We ran PBE on Na₂Li₄CdCl₈ (space group I4/mmm, No. 139) and found that its mean electron mass is 0.51 electron masses.
We ran LDA on the (100) facet of ordered MgSn₀.₅Si₀.₅N₂ (space group I4̄, No. 82) (thickness t = 11.8 Å) and found that its ionization potential is 5.3 eV.
We ran PET-MAD-S 1.6 (machine-learned potential) on Ti₂Nb₂C₃N (space group I4/mmm, No. 139) and found that its transverse speed of sound in a polycrystal is 5.266 km/s and its elastic Debye temperature is 788.1 K.
When Ag₃Li₃Ga₂ (space group P6̄m2, No. 187) is calculated with PBEsol, the lattice constant a is 5.663 Å and the lattice constant c is 4.460 Å.
When Hg substituting for In in a sheet of InTe (1 in 18) is calculated with HSEsol (remark: doubtful), the ionization potential is 5.5 eV.
When the (110) facet of ZnTe (space group F4̄3m, No. 216) (thickness t = 13.1 Å) is calculated with PBE, the ionization potential is 5.2 eV. Experimentally, it has an ionisation energy of 5.76 eV ((110) face).
We ran optB88-vdW on In₃Al₂GaS₃Se₃ (space group Cm, No. 8) (remark: doubtful: it includes the strain energy of another functional's geometry) and found that its energy of mixing from InGaSSe and InAlSSe in the P3m1 structure is -3.746 meV/atom.
We ran PBEsol+D3(BJ) on Rb₂KAsCl₃F₃ (space group Fmm2, No. 42) and found that its volume is 23 Å³ per atom.
When a neutral selenium-on-sulfur antisite (Se(S)) in a sheet of WSSe (vs. pure elements, 36 atoms/cell) is calculated with PBEsol (remark: doubtful: it includes the strain energy of another functional's geometry), the defect formation energy is 0.6 eV.
When nitrogen at the carbon position (N(C)) (next to 4 Si) in HfSiC₂ (space group P3m1, No. 156) (25% N-doped) is calculated with HSE06, the calculated widest gap near the Fermi level is 1.004 eV and the calculated gap between filled and empty levels is 0.000 eV.
When a neutral missing germanium atom (V(Ge)) (4-fold site) in ordered Ge₂.₅Si₀.₅N₄ (space group F4̄3m, No. 216) (28 atoms/cell) is calculated with PBEsol, the mean outward shift of the defect site's first shell of neighbours is 0.207 Å and the largest shift of a host atom is 0.215 Å.
We ran revTPSS on Si substituting for Sb (next to 1 Al and 3 Ga) in GaAl2Sb3 (space group P3m1) (1 in 12) (remark: doubtful: it includes the strain energy of another functional's geometry) and found that its substitution energy is 0.9 eV.
When the (001) facet of MoAl₁₂ (space group Im3̄, No. 204) (thickness t = 3.8 Å) is calculated with PBE, the surface energy is 1.2 J/m².
When BaSrMgWO6 (space group F-43m) is calculated with GW (G0W0@PBE), the calculated band gap is 4.4 eV.
When PdCoNi (space group P3m1, No. 156) is calculated with LAK, the calculated band gap is 0.0 eV.
When In3AlN4 (space group Pm) is calculated with r2SCAN, the lattice constant a is 5.556 Å, the lattice constant b is 3.419 Å and the lattice constant c is 5.973 Å.
When CaMg3H8 (space group Immm) is calculated with PBEsol, the bulk modulus is 47 GPa.
When a neutral arsenic-on-cobalt antisite (As(Co)) in skutterudite CoAs₃ (32 atoms/cell) is calculated with PBE, the mean outward shift of the defect site's first shell of neighbours is 0.206 Å and the largest shift of a host atom is 0.225 Å.
We ran PBEsol on the (001) facet of anhydrite (CaSO₄) (thickness t = 10.5 Å) and found that its calculated smallest direct gap is 6.190 eV.
When ordered Mg₀.₂₅Cd₀.₂₅Zn₀.₅O (space group Amm2, No. 38) is calculated with HSE06, the calculated band gap is 2.3 eV.
We ran PBEsol on a neutral oxygen interstitial defect (Oᵢ) in ordered Sn₀.₅Si₂.₅N₄ (space group R3̄m, No. 166) (vs. pure elements, 28 atoms/cell) and found that its defect formation energy is 0.3 eV.
We ran PBE on rhenium at the molybdenum position (Re(Mo)) in β-MoGe₂ (space group I4/mmm, No. 139) (substitution level 1/9) and found that its lattice constant a is 3.329 Å, its lattice constant c is 8.294 Å, its mean distance from the doped site to its 10 nearest neighbours is 2.732 Å and its change in volume per atom is -0.219 %.
We ran vdW-DF-cx on ordered ZrS₀.₅SeTe₀.₅ (space group P3m1, No. 156) and found that its density of states within about 0.4 eV of the Fermi level is 0.450 states/eV per atom.
When the (112̄0) facet of 2H-Si₀.₅Ge₀.₅ (H-passivated thin film, t = 3.9 Å) is calculated with HSE06@PBE, the ionization potential is 5.9 eV.
We ran PBE on a neutral missing germanium atom (V(Ge)) (site 6 of 6) in ordered Sn₀.₂₅Si₀.₂₅Ge₀.₅ (space group P3m1, No. 156) (vs. pure elements, 36 atoms/cell) (remark: doubtful) and found that its defect formation energy is 1.1 eV.
We ran PBEsol on a 2D sheet of TiOBr and found that its density of states within about 0.4 eV of the Fermi level is 0.504 states/eV per atom.
We ran PBE on the (001) facet of alpha-cristobalite SiO₂ (thickness t = 8.9 Å) and found that its mean distance to the nearest neighbour is 1.596 Å, its distance between the film's outermost nuclei is 8.085 Å and its shortest distance between two atoms is 1.523 Å.
We ran MACE-MPA-0 (machine-learned potential) on the (111) facet of L12 PtNi₃ (thickness t = 4.2 Å) and found that its surface energy is 1.7 J/m².
We ran EAM (force field) on AgCuAl (space group I4mm, No. 107) and found that its elastic constant C11 is 81.56 GPa, its elastic constant C12 is 103.2 GPa, its elastic constant C13 is 94.02 GPa, its elastic constant C33 is 147.4 GPa and its elastic constant C44 is 37.00 GPa.
When the (001) surface of MgZn2O3 (space group Immm) (13.5 Å film) is calculated with MACE-MPA-0 (machine-learned potential), the surface energy is 1.4 J/m².
We ran PBE on a (101̄0) slab of BaTaS₃ (thickness t ≈ 12 Å) and found that its work function is 3.0 eV.
We ran PET-MAD-S 1.6 (machine-learned potential) on zinc-blende AlSb and found that its volume is 30 Å³ per atom. Experimentally, AlSb (F-43m) has a volume of 28.86 Å³/atom (diffraction).